r²SCAN predicts that N<sub>9</sub>PRaSi<sub>5</sub> [Pmn2<sub>1</sub>] has a total magnetic moment per atom of 0.0 μ_B/atom.
HSE gives MgN<sub>2</sub>Zn<sub>2</sub> [P-3m1] a minimum site-exchange energy of two unlike atoms of 0.87 eV.
r2SCAN+rVV10 predicts that the (3-1-21) surface of I<sub>12</sub>LiRuSc<sub>6</sub> [R-3] has a surface energy σ of 0.2 J m⁻².
r²SCAN predicts that InLiMg<sub>2</sub>S<sub>4</sub> [P4/mmm] has a total magnetic moment per atom of 0.0 μ_B/atom.
r²SCAN gives the (103) surface of Cd<sub>14</sub>Te<sub>16</sub>Ti [P-42m] a surface energy σ of 0.3 J m⁻².
r²SCAN predicts that Hf<sub>3</sub>N<sub>4</sub> [Pnma] has a calculated minimum direct energy gap of 0.74 eV. In the lab, Hf3N4 (I-43d) shows a band gap of 2.05 eV (soft X-ray absorption and emission spectroscopy).
r²SCAN predicts that Ag<sub>4</sub>Au<sub>7</sub>Pd [P3m1] has a shear modulus of 25 GPa and a tensile modulus of 72 GPa.
r²SCAN predicts that Hf<sub>3</sub>O<sub>8</sub>Sn<sub>2</sub> [P2<sub>1</sub>/c] has a density ρ of 8.52 g/cm3, a signed distance to the hull of all other phases (positive above) of 31 meV/atom and a cohesive energy E<sub>c</sub> of 6.75 eV per atom.
r²SCAN predicts that OS<sub>2</sub>Sm<sub>2</sub> [P2<sub>1</sub>/c] has a shear modulus of 43 GPa and a tensile modulus of 112 GPa.
HSE gives Be<sub>3</sub>MgS<sub>4</sub> [P3m1] an enthalpy of formation of -1.2 eV per atom.
r²SCAN gives Au<sub>7</sub>Cu<sub>2</sub> [P-31m] an enthalpy of formation of 0.0 eV per atom.
GGA-PBEsol predicts that A15 GeTa<sub>3</sub> [Pm-3n] has a total magnetic moment per atom of 0.0 μ_B/atom.
HSE predicts that Al<sub>34</sub>GaGdN<sub>36</sub> [P3m1] has a calculated bandgap of 5.0 eV.
r2SCAN+rVV10 predicts that GeSe<sub>4</sub>Sn<sub>3</sub> [Pmc2<sub>1</sub>] has a total magnetic moment per atom of 0.0 μ_B/atom.
r2SCAN+rVV10 gives the (110) surface of Al<sub>2</sub>AsSb [Pmc2<sub>1</sub>] a surface energy σ of 0.7 J m⁻².
RPBE predicts that the (010) surface of N<sub>8</sub>Na<sub>2</sub>TaW<sub>5</sub> [Pmmn] has an energy of oxygen adsorption with the revised Perdew–Burke–Ernzerhof (RPBE) functional of -0.55 eV.